crystal	symmetry	system	measured	functional	remark	result
Cu2InBi	Pmm2, no. 25	-	-	hybrid DFT (HSE06)	-	E_f 0.18 eV atom⁻¹
Cu2InAlO4	P2/m, no. 10	(100)-plane biaxial strain: -0.5%	-	DFT (r2SCAN)	-	unit-cell parameter a 5.417 Å; length of lattice vector b 3.043 Å; unit-cell parameter c 5.959 Å; mass per unit volume 5.897 g/cc; mean nearest-neighbour distance 1.889 Å; minimum first-shell distance around O 1.839 Å
CdIn7	Fm-3m, no. 225	-	-	SevenNet-l3i5 (machine-learned potential)	-	E_f 0.01 eV atom⁻¹
ZrPt2S6	C2/m, no. 12	-	-	PET-OMAD-S+D3(BJ) (machine-learned potential)	doubtful: it relaxed to a cell whose proportions differ from the given one's by over 8%	E_f -0.87 eV atom⁻¹
Ca2CrSbO6	C2/m, no. 12	120° spin-spiral state	Ca2CrSbO6 (P21/c): ordered moment 2.6 μB (for Cr, low-temperature neutron powder diffraction)	hybrid DFT (HSE06)	-	largest on-site spin moment 2.824 μB; energy relative to the ferromagnetically initialized state 3.661 meV per Cr atom
MgCd5Se6	P-62m, no. 189	-	-	hybrid DFT (HSE06)	-	computed minimum direct energy gap 1.455 eV
NbW2Pt2Al4	C222	-	-	optB86b-vdW	doubtful: it includes the strain energy of another functional's geometry	E_f -0.20 eV atom⁻¹
Pt2CuAl	P2/m, no. 10	-	-	DFT (PBEsol)	-	DOS within ~0.2 eV of EF 0.508 states/eV per atom; average band velocity magnitude at EF 4.942 10⁵ m/s
PdNiInSn	P4mm	-	-	DFT (r2SCAN)	-	DOS within ~0.2 eV of EF 0.362 states/eV per atom; average band velocity magnitude at EF 6.891 10⁵ m/s
ZrTe5	Cmcm	-	-	rVV10	-	volume 34.8 Å^3/atom
In4N2PSb	Amm2, no. 38	-	-	PET-MAD-S 1.6 (machine-learned potential)	-	min. optical phonon freq. at Γ (imag. as negative) 48.43 cm⁻¹
VPt5Ag2	I4/mmm	-	-	HSEsol	-	computed band gap Eg 0.00 eV